| Crystal | Symmetry | Case | lab value | Functional | Calculated band gap [eV] |
|---|---|---|---|---|---|
| trigonal Al2Ga3InN6 | P3m1 | - | - | PBE0@PBE | 2.8 |
| rhombohedral Zn2Li2PAs | R3m | +1.2% biaxial strain in the (0001) plane | - | HSE06@PBE | 1.6 |
| orthorhombic Zn3Hg2S4Se | Imm2 | +4.5% shear strain between [100] and [010] | - | PBEsol | 0.4 |
| fluorite-type silicon dioxide | - | - | SiO2 (amorphous, fused silica): band gap = 9.0 eV (298 K) | HSE06@PBE | 3.3 |
| antiperovskite Na3OI | - | - | - | LDA | 2.3 |
| trigonal ordered WS0.5Se1.5 | P3m1 | +1.5% uniaxial strain along [1-100] | - | HSE06 | 1.3 |
| La3ScO6 | Cm | - | - | r2SCAN | 4.1 |
| trigonal ordered Mg0.5Zn0.5Se | P3m1 | +0.8% biaxial strain in the (0001) plane | - | r2SCAN | 2.1 |
| cubic barium tin oxide | Pm-3m | - | band gap = 3.0 eV (perovskite, approximate) | PBE+SOC | 0.8 |
| monoclinic ordered CdS0.1Se0.9 | Cm | +3% shear strain between [010] and [100] | - | HSE06@PBE | 1.4 |
| orthorhombic Ge2N2O | Cmc21 | - | - | r2SCAN | 3.4 |
| layered LCO | R-3m | - | - | LDA | 1.0 |
| 1T-HfS2 | P-3m1 | +3% biaxial strain in the (0001) plane | unstrained HfS2 (P-3m1): band gap = 2.0 eV (indirect) | PBE | 1.0 |
| hexagonal WTiGe | P-62m | -0.5% biaxial strain in the (11-20) plane | - | revPBE | 0.0 |
| cubic Co2VGe | Fm-3m | - | - | PBE | 0.0 |
| rhombohedral ZrHf3CN3 | R3m | +1% uniaxial strain along [0001], other dimensions held | - | PBEsol | 0.0 |
| In4GaPAs4 | I4mm | -3% uniaxial strain along [100] | - | PBE | 0.0 |
| alpha-gallium(III) oxide | - | - | band gap = 5.1 eV (α, corundum) | HSE06+D3(BJ) | 4.6 |
| orthorhombic PbSO4 (lead(II) sulfate) | Pmn21 | - | - | PBEsol | 4.1 |
| orthorhombic Ni4ZrHfCo4 | Cmmm | - | - | PBEsol | 0.0 |
| cubic BTO | - | +1.2% biaxial strain in the (111) plane | unstrained BaTiO3 (Pm-3m): band gap = 3.41 eV (thermal gap from high-temperature equilibrium conductivity (above 600 C), conductivity minimum vs PO2) | GW (G0W0 from PBEsol) | 3.0 |
| Y2InN3 | P-3m1 | - | - | PBEsol | 1.3 |
| HfZrS2Se2 | - | sheet, -1% biaxial strain in its plane | - | HSE03 | 1.0 |
| KCuH2O2 | C2 | at 2.5 GPa | - | r2SCAN | 2.8 |
| HfMo2N3 | C2/m | +1.6% uniaxial strain along [010] | - | PBE | 0.0 |
| orthorhombic CdLa2Ge | Amm2 | on the lattice of La2CdPb | - | PBEsol | 0.0 |
| rhombohedral ordered PbS0.5Se0.5 | R-3m | - | PbS0.5Se0.5 (alloy, Fm-3m): band gap = 0.33 eV (300 K) | HSEsol | 0.6 |
| rhombohedral CdPbTe2 | R-3m | +0.5% biaxial strain in the (0001) plane | - | PBE | 0.0 |
| WSe2 | P63/mmc | on the lattice of WS2 | unstrained WSe2 (P63/mmc): band gap = 1.23 eV | GW (G0W0 from PBE) | 1.0 |
| Mg2Zn2STe3 | Pm | +1.6% biaxial strain in the (001) plane, other dimensions held | - | PBE+D3(BJ) | 0.6 |
| trigonal MoWSe2Te2 | P3m1 | - | - | GLLB-SC | 0.9 |
| tetragonal W2Hf2BaS6 | P4/mmm | - | - | RPBE | 0.0 |